Crystal; System; measured; Theory; Computed smallest direct gap [eV]
h-boron nitride; biaxial ε∥ = -1.5%, (0001) plane; BN (hexagonal (h-BN), P63/mmc): smallest direct gap 6.45 eV (film, doped, 300 K, photocurrent excitation spectroscopy); rev-vdW-DF2; 3.649